DFT results

Within LDA, scheelite-type strontium tungsten oxide (remark: of the electrons alone, at long wavelengths) is found to have a refraction index of 1.94 and a Δn of 0.0186. Experiment gives SrWO4 (I41/a) a refractive index of 1.8719 (at 589 nm, along c).
Within PBE+U, GdFe3(BO3)4 [R32] is found to have a shear modulus of a randomly oriented polycrystal of 52.6 GPa, a polycrystalline elastic modulus E of 142 GPa, a ν (polycrystalline) of 0.350, an elastic constant C$_{11}$ of 297 GPa, an elastic constant C$_{12}$ of 165 GPa and an elastic constant C$_{13}$ of 94.9 GPa.
monoclinic gallium sesquiselenide was studied in vdW-DF-cx, where its cell volume per atom equals 24.5 Å3/atom. Experimentally, it has a volume of 24.56 Å³/atom (diffraction).
Within B3LYP, RbAg$_2$SbS$_4$ [P3$_2$21] is found to have a calculated energy band gap of 2.00 eV.
chalcopyrite zinc tin diarsenide [I$\bar{4}$2d] was studied in LDA, where its bulk modulus B equals 66 GPa.
CsPbI$_2$Br [Pnma] was studied in RPBE, where its cell volume per atom equals 51.2 Å3/atom. In experiments on CsPbI2Br (P21/m), the volume is 48.16 Å³/atom (295 K, diffraction).
Within PBE0, C15 LaRu$_2$ is found to have an a of 7.649 Å. In experiments on LaRu2 (Fd-3m), a = 7.763 Å (diffraction).
Within vdW-DF2, α-tin(II) oxide is found to have an a of 3.960 Å and a c of 5.512 Å. Experimentally, SnO (P4/nmm) has a = 3.849, c = 4.894 Å (296 K, diffraction).
scheelite-type BaWO4 [I41/a] was studied in HSE (remark: the highest polar mode's), where its ω$_{TO}$(Γ) equals 821 1/cm.
Within r²SCAN+D4, EuF2 [Fm-3m] is found to have an ω$_{TO}$(Γ) of 189 1/cm. In the lab, it shows a zone-centre TO phonon of 194 cm⁻¹ (fluorite, infrared-active F1u mode).
Within GGA-PBE, L12 Zr$_3$Al is found to have a shear modulus of a randomly oriented polycrystal of 55.4 GPa, a polycrystalline elastic modulus E of 140 GPa, a ν (polycrystalline) of 0.266, an elastic constant C$_{11}$ of 148 GPa, an elastic constant C$_{12}$ of 76.1 GPa and an elastic constant C$_{13}$ of 76.1 GPa. When Zr3Al (Pm-3m) is measured, the Young's modulus is 135 GPa (L1_2).
Bi6Cu3S10I [Pnma] was studied in optB88-vdW, where its formation energy from the elements equals -0.38 eV/atom.
Within PBE0, hexagonal lanthanum tribromide is found to have a calculated E$_g$^dir of 5.38 eV. In experiments on it, the optical gap is 5.4 eV (10 K, synchrotron luminescence excitation spectra).
GdCd$_4$O(BO$_3$)$_3$ [Cm] was studied in HSE, where its calculated E$_g$^dir equals 3.76 eV.
Tl2Hg3Te4 [C2/c] was studied in GGA-PBE, where its a equals 13.269 Å, its b-axis length equals 7.437 Å, its c equals 14.579 Å and its unit cell parameter beta equals 117.37 degrees.
Within r²SCAN, GdPd [Cmcm] is found to have a cell volume per atom of 22.9 Å3/atom. When it is measured, the volume is 22.41 Å³/atom (diffraction).
Within RPBE, strontium gallate [P2$_1$/c] is found to have a formation energy from the elements of -2.08 eV/atom.
Within SCAN, the aluminum titanium nitride AlTi$_4$N$_3$ [P6$_3$/mmc] is found to have a formation energy from the elements of -1.66 eV/atom.
aluminium antimonide was studied in r²SCAN+rVV10, where its shear modulus of a randomly oriented polycrystal equals 32.3 GPa, its polycrystalline elastic modulus E equals 81.5 GPa, its ν (polycrystalline) equals 0.263, its elastic constant C$_{11}$ equals 87.2 GPa, its elastic constant C$_{12}$ equals 42.4 GPa and its elastic constant C$_{13}$ equals 42.4 GPa. In the lab, AlSb (F-43m) shows a shear modulus of 31.9 GPa, a Young's modulus of 79.4 GPa (zincblende, isotropic polycrystal average), a Poisson's ratio of 0.26 (polycrystal, 298 K), a C11 of 87.69 GPa (zinc blende, 300 K) and a C12 of 43.4 GPa (cubic).
Within r²SCAN+rVV10, the calcium zinc phosphide CaZn$_2$P$_2$ [P$\bar{3}$m1] is found to have an a of 4.000 Å and a c of 6.780 Å. In experiments on CaZn2P2 (P-3m1), a = 4.038, c = 6.836 Å (trigonal P-3m1 Zintl phase, powder X-ray diffraction refinement).
the gadolinium silicide Gd$_5$Si$_3$ [P6$_3$/mcm] was studied in PBE+D3, where its net magnetization equals 4.68 Bohr magnetons per atom.
Within HSEsol, the Rb-Bi compound RbBi$_2$ [Fd$\bar{3}$m] is found to have an a of 9.517 Å. Experiment gives it a = 9.586 Å (cubic MgCu2-type Laves phase, time-of-flight neutron powder diffraction).
Ba2YInSe5 [Cmc21] was studied in vdW-DF-cx, where its formation energy from the elements equals -1.70 eV/atom.
alpha-Mg3Bi2 [P-3m1] was studied in r²SCAN, where its a equals 4.665 Å and its c equals 7.407 Å. Experiment gives it a = 4.675, c = 7.416 Å (La2O3 type, low-temperature alpha form).
ilmenite nickel titanium trioxide was studied in GGA-PBEsol, where its highest vibrational frequency at Γ including longitudinal-transverse optical splitting equals 677 1/cm.
FeSi-type PtAl was studied in HSE06+D3, where its cell volume per atom equals 13.9 Å3/atom.
the thallium tantalum sulfide Tl$_4$Ta$_2$S$_{11}$ [P$\bar{1}$] was studied in r²SCAN+rVV10, where its a equals 7.716 Å, its b-axis length equals 8.872 Å, its c equals 13.251 Å, its angle between the b and c axes equals 73.02 degrees, its unit cell parameter beta equals 88.76 degrees and its interaxial angle gamma equals 85.90 degrees.
Within GGA-PBEsol, Fe3Al2Si4 [Cmcm] is found to have a net magnetization of 0.00 Bohr magnetons per atom.
the strontium copper oxide SrCu$_2$O$_2$ [I4$_1$/amd] was studied in revPBE, where its formation energy from the elements equals -1.28 eV/atom.
LaCuOTe [P4/nmm] was studied in PBE0, where its calculated energy band gap equals 2.95 eV. In experiments on it, the band gap is 2.31 eV (293 K, optical absorption edge).
Within BEEF-vdW, MnPS3 [C2/m] is found to have a cell volume per atom of 22.3 Å3/atom.
Within r²SCAN+rVV10, zinc-blende AlAs [F-43m] is found to have a highest vibrational frequency at Γ including longitudinal-transverse optical splitting of 401 1/cm and a longitudinal optical phonon frequency at the Γ point of 401 1/cm. In the lab, AlAs (F-43m) shows a zone-centre LO phonon of 12.1 THz, or 404 cm⁻¹ (cubic).